Pd6GeSi2 (P-6, No. 174) was studied in GGA-PBE, where its V/N equals 14.8 Å³/atom.
CdZnO2 (P3m1, No. 156) (+2.4% biaxial strain in (0001), no Poisson relaxation) was studied in GGA-PBEsol (remark: without LO-TO splitting), where its highest phonon wavenumber at q = 0 (without LO–TO splitting) equals 499 1/cm.
Within GFN1-xTB (tight binding), CuPt-ordered GaAlAs2 is found to have a V/N of 22.8 Å³/atom.
TiVO4 (P-421m) (+1.5% biaxial strain in the (001) plane, other dimensions held) was studied in GGA-PBE, where its total magnetic moment per atom equals 0.17 μ_B/atom.
delta-tungsten mononitride was studied in GGA-PBEsol, where its single-crystal elastic constant C13 equals 280.1 GPa, its single-crystal elastic constant C33 equals 757.2 GPa, its single-crystal elastic constant C44 equals 126.4 GPa, its ν (Hill average) equals 0.306, its longitudinal sound speed in the polycrystalline material equals 6.334 km/s and its aggregate shear-wave velocity VS equals 3.349 km/s.
TiSnS4 (P3m1, No. 156) (uniaxial strain ε = -0.75% along [11-20]) was studied in SevenNet-0+D3(BJ) (machine-learned potential), where its V/N equals 20.5 Å³/atom.
In2GaAlN4 (P3m1, No. 156) (ordered, space group P3m1, 30% unlike pairs) was studied in GGA-PBEsol, where its V/N equals 13.2 Å³/atom.
Measurements on CsO2 (C11a, I4/mmm) at ambient pressure find a density of 3.77 g/cm³. Measurements on CsO2 (tetragonal, I4/mmm) at ambient pressure find a = 6.28 Å (powder X-ray diffraction). tetragonal CsO2 (I4/mmm) (at 2 GPa) was studied in GGA-PBE, where its a equals 4.322 Å, its c-axis lattice parameter equals 7.168 Å, its density equals 4.089 g cm⁻³, its average distance from each atom to its closest neighbor equals 1.869 Å, its smallest first-neighbour distance of cesium equals 2.910 Å and its maximum first-shell bond length around cesium equals 3.130 Å.
Within GGA-PBE, Pb2ZrRuO6 (Pmm2, No. 25) is found to have a density of 8.396 g cm⁻³, an average distance from each atom to its closest neighbor of 2.113 Å, an a of 4.089 Å, a unit-cell edge length b of 8.220 Å, a c-axis lattice parameter of 4.135 Å and an average of the 6 shortest interatomic distances from the Ru site of 2.040 Å.
AgCu11Al4 (P-4m2, No. 115) was studied in AM05, where its average DOS within approximately ±0.4 eV of the Fermi level equals 0.300 states/eV per atom.
BaYCu2O5 (P4/mmm, No. 123) (under biaxial strain of -1.5% in the (001) plane) was studied in PET-OMAD-S (machine-learned potential), where its energy difference ΔE with respect to the unstrained lattice equals 5.906 meV/atom and its mean biaxial stress (tension positive) equals -5.277 GPa.
BaCaRe2H18 (P-3m1, No. 164) was studied in GGA-PBE, where its harmonic mean of the directional hole effective masses equals 0.668 m0.
In the lab, unstrained LaNbO4 (C2/c) shows a volume of 13.95 Å³/atom (diffraction). Within MACE-MPA-0 (machine-learned potential), LaNbO4 (I41/a) (+3% biaxial strain in the (001) plane) is found to have a V/N of 15.0 Å³/atom.
Within GGA-PBE, LaYCr2O6 (R3, No. 146) (remark: doubtful) is found to have an effective mass of electrons of 0.97 m0.
Experimentally, unstrained FeCl2 (R-3m) has a saturation moment per atom of 1.467 μB (single crystal, in a saturating field, 4.2 K, saturation magnetisation above the metamagnetic transition). iron dichloride (FeCl2) (C2/m, No. 12) (uniaxial strain ε = +0.5% along [010]) was studied in rev-vdW-DF2 (remark: not the ground state), where its total magnetic moment per atom equals 0.00 μ_B/atom.
Within GGA-PBE, B2 LaMg (Pm-3m) is found to have an average DOS within approximately ±0.2 eV of the Fermi level of 1.051 states/eV per atom and a mean Fermi velocity ⟨vF⟩ of 3.431 10⁵ m/s.